{"formula": "RuCrCl6", "case": "sheet", "xc": "HSE06", "remark": "doubtful", "theoretical band gap [eV]": 0.00}
{"formula": "L12 Pt3Y", "sg": "Pm-3m", "xc": "LDA", "theoretical band gap [eV]": 0.00}
{"formula": "GeO8Si2Ti", "sg": "P3m1", "case": "lattice fixed to that of ZrGeSi2O8", "xc": "revTPSS", "theoretical band gap [eV]": 4.11}
{"formula": "SSeSn", "case": "ultrathin sheet", "xc": "WC", "remark": "doubtful: the gap is so narrow that the bands may be crossed or inverted", "theoretical band gap [eV]": 0.11}
{"formula": "CdNbO7VZn", "sg": "P1", "xc": "PBEsol0", "theoretical band gap [eV]": 5.09}
{"formula": "lithium bismuthate (LiBiO3)", "sg": "R-3", "xc": "HSE06@PBE", "theoretical band gap [eV]": 2.45, "lab value": "LiBiO3 (Pccn): optical gap = 1.7 eV (diffuse reflectance)"}
{"formula": "rock salt lead selenide", "sg": "Fm-3m", "case": "+1.6% biaxial strain in (001), no Poisson relaxation", "xc": "HSE06", "theoretical band gap [eV]": 0.98, "lab value": "unstrained PbSe (rocksalt, Fm-3m): band gap = 0.18 eV (82 K, optical absorption)"}
{"formula": "1T-Li2MnO2", "xc": "PBE", "theoretical band gap [eV]": 1.09}
{"formula": "GaO3Sc", "sg": "R3c", "case": "lattice fixed to that of GaAlO3", "xc": "GLLB-SC", "theoretical band gap [eV]": 8.29}
{"formula": "Ca2TiRuO6", "sg": "Pmm2", "xc": "HSE06", "theoretical band gap [eV]": 0.00}
{"formula": "ordered WS1.5Te0.5", "sg": "Pmc21", "case": "uniaxial strain ε = -3.6% along [100]", "xc": "GW (G₀W₀@PBEsol)", "theoretical band gap [eV]": 1.13}
{"formula": "clinopyroxene calcium magnesium metasilicate", "xc": "HSE06@PBE", "theoretical band gap [eV]": 7.25}
{"formula": "Br3K2", "sg": "R-3c", "xc": "HSEsol", "theoretical band gap [eV]": 0.00}
{"formula": "O9TeW2", "sg": "P-3m1", "xc": "HSE06@PBE", "theoretical band gap [eV]": 3.51}
{"formula": "Ge3N16Si6Sn3", "sg": "P1", "case": "biaxially strained by -2.25% in the (010) plane", "xc": "LDA", "theoretical band gap [eV]": 2.72}
{"formula": "MoS6VW", "case": "ultrathin sheet", "xc": "r2SCAN", "theoretical band gap [eV]": 0.00}
{"formula": "ordered Ge0.5Si0.5C", "sg": "P3m1", "xc": "PBEsol", "theoretical band gap [eV]": 1.58}
{"formula": "gallium nitride (GaN)", "sg": "P-6m2", "xc": "GW (G₀W₀@LDA)", "theoretical band gap [eV]": 2.24, "lab value": "GaN (phase not stated): band gap = 3.4 eV (direct, approximate)"}
{"formula": "ordered Mg0.375Zn0.625O", "sg": "Pm", "xc": "HSE06@PBE", "theoretical band gap [eV]": 3.34}
{"formula": "mercurous chloride (HgCl)", "sg": "I4/mmm", "xc": "B3LYP", "theoretical band gap [eV]": 3.62, "lab value": "band gap = 3.5 eV"}
{"formula": "ordered Ga0.25Al0.75P", "sg": "Cm", "xc": "PBEsol", "theoretical band gap [eV]": 1.46}
{"formula": "rock salt cesium bromide", "xc": "HSE06", "theoretical band gap [eV]": 5.50, "lab value": "CsBr (Pm-3m): band gap = 7.18 eV"}
{"formula": "cubic perovskite lead titanate", "case": "pressurized to 2.5 GPa", "xc": "HSE06", "theoretical band gap [eV]": 2.67}
{"formula": "Ag2CuSn", "sg": "Pmm2", "case": "[001]–[100] shear strain: +3%", "xc": "PBEsol", "theoretical band gap [eV]": 0.00}
{"formula": "phenacite-type germanium nitride", "case": "uniaxial strain ε = -1.5% along [1-100]", "xc": "HSE06@PBE", "theoretical band gap [eV]": 3.70}
{"formula": "InSe", "case": "sheet, +1% uniaxial strain along a shortest lattice vector", "xc": "LDA (VWN)", "theoretical band gap [eV]": 1.56}
{"formula": "1T-tin disulfide", "case": "[1-100]–[0001] shear strain: +3.6%", "xc": "PBE0", "theoretical band gap [eV]": 2.80, "lab value": "unstrained SnS2 (P-3m1): band gap = 2.2 eV (298 K, direct)"}
{"formula": "Sn2HfGeN4", "sg": "Cm", "case": "+2.25% uniaxial strain along [100]", "xc": "LAK", "theoretical band gap [eV]": 1.69}
{"formula": "PtS4Zr", "sg": "P2/m", "case": "biaxially strained by -0.75% in the (100) plane", "xc": "HSE06@PBE", "theoretical band gap [eV]": 1.33}
{"formula": "pyrargyrite silver thioantimonite", "case": "biaxially strained by +2.4% in the (0001) plane", "xc": "HSE06@PBE", "theoretical band gap [eV]": 1.16, "lab value": "unstrained Ag3SbS3 (pyrargyrite, R3c): band gap = 1.84 eV (powder, diffuse reflectance spectroscopy)"}
{"formula": "HfO4Sn", "sg": "Cmmm", "xc": "PBE0", "theoretical band gap [eV]": 4.62}
{"formula": "cadmium chloride (CdCl2)", "sg": "R-3m", "case": "biaxially strained by -1% in the (0001) plane", "xc": "PBE+D3(BJ)", "theoretical band gap [eV]": 3.50, "lab value": "unstrained CdCl2 (R-3m): band gap = 6.4 eV (single crystal, near-normal-incidence reflectance)"}